Computed values

crystal & space group & case & method & remark & result & experiment \\
\hline
orthorhombic K2RbI3 & Immm & - & PBEsol & - & average electron effective mass 0.32 m_e & - \\
orthorhombic Al3Fe2Ca & Cmcm & neutral Ca vacancy (V_Ca), vs. pure elements, 24 atoms/cell & r²SCAN & doubtful: it includes the strain energy of another functional's geometry & defect formation energy 2.54 eV & - \\
hexagonal TiTe2 & P63mc & nanosheet, N = 4 layers & vdW-DF-cx & - & work function 5.05 eV & TiTe2 (1T-CdI2 type, P-3m1): work function 5.5 eV ((001) face, very-low-energy electron diffraction) \\
(100)-oriented triclinic Hf3Lu4O12 surface & P-1 & 12.0 Å thick & SevenNet-l3i5 (machine-learned potential) & - & surface energy σ 1.33 J/m2 & - \\
cubic Ag3Pt & Pm-3m & - & PBEsol & - & density of states N(E) averaged over approximately EF ± 0.4 eV 0.363 states/eV per atom & - \\
Mg2Al3InTe8 & Pm & - & r²SCAN & - & average electron effective mass 0.21 m_e & - \\
tetragonal Cr8V3Ti & P-4m2 & - & r²SCAN & - & mass density 6.843 g cm⁻³; ⟨dNN⟩ 2.488 Å; average distance from Ti to its 16 nearest neighbors 2.811 Å; average distance from V to its 16 nearest neighbors 2.802 Å & - \\
stannite ZnCu2GeS4 & - & substitutional Ir impurity at the Zn site (Ir_Zn), sublattice concentration 1/4 & PBEsol & - & substitution energy 2.51 eV & - \\
orthorhombic Zn4CdMgO6 & Cmmm & - & r²SCAN & - & E_form -1.69 eV/atom & - \\
tetragonal HfFeMnSi2 & I-4m2 & neutral Hf-on-Fe antisite (Hf_Fe), supercell size: 25 atoms & PBEsol+DMFT & - & largest paramagnetic-state d-shell local moment at long times 2.303 Bohr magnetons; largest unscreened (instantaneous) d-shell local moment 2.762 Bohr magnetons & - \\
In4AlGa7P6As6 & P1 & - & r²SCAN & - & average distance from Al to its 4 nearest neighbors 2.449 Å & - \\
SnAg4Au & - & (010)-cut slab, slab thickness of about 9 Å, indexed in the ordered cell, Sn atoms nearest the surface replaced with Sb & r²SCAN & - & work function 4.42 eV & - \\
TaMo3 & P4/nmm & (100) surface, 9.5 Å film & r2SCAN+SOC & doubtful: it includes the strain energy of another functional's geometry & surface energy σ 3.68 J/m2 & - \\
Pb2SnS3 & Imm2 & (010) surface, 8.8 Å film & sX-LDA & - & conduction band minimum below the vacuum level 3.52 eV & - \\
(110)-oriented tetragonal Ga2GeTe surface & I-42d & 16.8 Å thick & HSE06 & - & conduction band minimum below the vacuum level 3.80 eV & - \\
tetragonal GaAuNiPt & P4mm & - & PBEsol & - & volume 14.0 A^3/atom & - \\
Sc6Ag5Sn & - & (001) film, about 7 Å thick ({110} on the underlying cubic axes), with Mg for the outermost Ag & PBEsol & - & computed band gap 0.00 eV & - \\
HgZn4Te5 & I-4m2 & - & DD-RSH-CAM & - & computed largest energy gap near the Fermi level 1.842 eV; computed energy gap between occupied and unoccupied states 1.842 eV & - \\
MgYAu4Zn2 & R-3m & - & MACE-MPA-0 (machine-learned potential) & - & min. optical phonon freq. at Γ (imag. as negative) 47.46 cm-1 & - \\
Ba2Pt6BSb & R-3m & neutral Ba interstitial, 30-atom cell & rev-vdW-DF2 & - & density of states N(E) averaged over approximately EF ± 0.4 eV 0.389 states/eV per atom & - \\
trigonal Al6ZnAg3 & P-3m1 & - & PET-OMAD-S (machine-learned potential) & - & min. optical phonon freq. at Γ (imag. as negative) 30.33 cm-1 & - \\
rhombohedral Pd3RhAs8 & R-3 & - & PBEsol & - & density of states N(E) averaged over approximately EF ± 0.4 eV 0.309 states/eV per atom & - \\
(11-20)-oriented hexagonal Ta3Se4 surface & P63/m & 10.0 Å thick & PBEsol & - & work function 4.52 eV & - \\
rhombohedral HgCs4P2 & R-3m & neutral Hg-on-P antisite (Hg_P), supercell size: 28 atoms & LDA & - & computed largest energy gap near the Fermi level 0.542 eV; computed energy gap between occupied and unoccupied states 0.000 eV & - \\
monoclinic Cd4Ba2Li4SiGe3 & Cm & - & PET-OMat-S (machine-learned potential) & - & E_form -0.38 eV/atom & - \\
Ta2WMo2S10 & - & neutral W-on-Ta antisite (site 1 of 2) in a sheet, 30-atom cell, from the pure elements & r²SCAN & - & defect formation energy 0.83 eV & - \\
tetragonal Pd4Nb & I4/m & neutral Pd vacancy (V_Pd), supercell size: 40 atoms & PBEsol & - & density of states N(E) averaged over approximately EF ± 0.4 eV 0.776 states/eV per atom & - \\
cubic Laves phase Rh2Ca & - & neutral Rh vacancy (V_Rh), 24-atom cell, Ca-rich growth conditions & PET-OMat-S (machine-learned potential) & - & defect formation energy 0.86 eV & - \\
monoclinic Sc4CN & P2/m & - & r2SCAN+D3(BJ) & - & density of states N(E) averaged over approximately EF ± 0.4 eV 0.675 states/eV per atom & - \\
(10-10)-oriented trigonal Mo2W4Ta3 surface & P-3m1 & 7.8 Å thick & PBEsol & - & density of states N(E) averaged over approximately EF ± 0.2 eV 0.927 states/eV per atom & - \\
hexagonal AgY2 & P-62m & - & PET-OMat-S (machine-learned potential) & - & elastic stiffness constant C11 59.72 GPa; elastic stiffness constant C12 64.14 GPa; elastic stiffness constant C13 37.02 GPa; elastic stiffness constant C33 77.47 GPa; elastic stiffness constant C44 26.94 GPa; maximum zone-centre phonon frequency ω_max of the modelled cell 173.5 cm-1 & - \\
orthorhombic Ag2Ca4CN & Amm2 & - & PET-MAD-S 1.6 (machine-learned potential) & - & isotropic aggregate VS 2.457 km s⁻¹; Debye temperature ΘD from the average sound velocity 294.9 K & - \\